Simulation summary

Experimentally, MnGa4 (Im-3m) has an ordered moment of 0.8 μB (for Mn, at 1.5 K, by neutron powder diffraction, on a polycrystal).
Q: What does DFT-LDA give for cubic MnGa4 (Im-3m, No. 229) (at a pressure of 8 GPa)?
A: The density of states within about 0.4 eV of the Fermi energy is 0.492 states/eV per atom and the largest atomic spin magnetic moment is 0.551 Bohr magnetons.

Q: What does DFT-LDA give for K2NiF4-type rubidium tetrafluorozincate?
A: The volume per atom is 15.5 Å³/atom.